DFT results

In2Ga3AlN6 (P3m1), +1.6% biaxial strain in (11-20), no Poisson relaxation | DFT (PBE) | mean distance to the nearest neighbour: 2.002 Å | shortest distance from N to its first shell of neighbours: 1.919 Å | longest distance from N to its first shell of neighbours: 2.232 Å
VZn3 (Pm-3m), (001) biaxial strain, ε = -3% | SevenNet-0 (machine-learned potential) | volume: 14 Å³/atom; vs experiment: unstrained VZn3 (Pm-3m): volume 14.24 Å³/atom (diffraction)
θ-TaN (P-6m2) | DFT (PBEsol) | lowest optical phonon at the zone centre (negative if imaginary): 532.4 cm⁻¹
ZrNbTi2O8 (C222) | revPBE | largest spin moment on one atom: 0.201 μB
Mg4TeSe3 (P-43m) | PBEsol+D3 | lowest optical phonon at the zone centre (negative if imaginary): 68.00 cm⁻¹
YAlN2 (P3m1) | optB88-vdW | lowest optical phonon at the zone centre (negative if imaginary): 58.38 cm⁻¹
In3NPAs (P3m1), +1.5% [0001] uniaxial strain | PBE+D3(BJ) | theoretical band gap: 0.0 eV
SmMn6Si6 (P6/mmm) | DFT (PBE) | lattice constant a: 5.063 Å | lattice constant c: 7.906 Å
Cs2PbCuBr6 (Fm-3m) | r2SCAN meta-GGA | theoretical band gap: 0.0 eV
PtCuAl2 (P4/mmm) | DFT (PBE) | lowest optical phonon at the zone centre (negative if imaginary): 93.56 cm⁻¹
Pr5Fe2Ga3 (Cmcm) | DFT (PBE) | lattice constant a: 14.16 Å | lattice constant b: 6.745 Å | lattice constant c: 10.39 Å
BaCaHf2O6 (Pmm2), at 4 GPa | DFT (PBE) | volume: 14 Å³/atom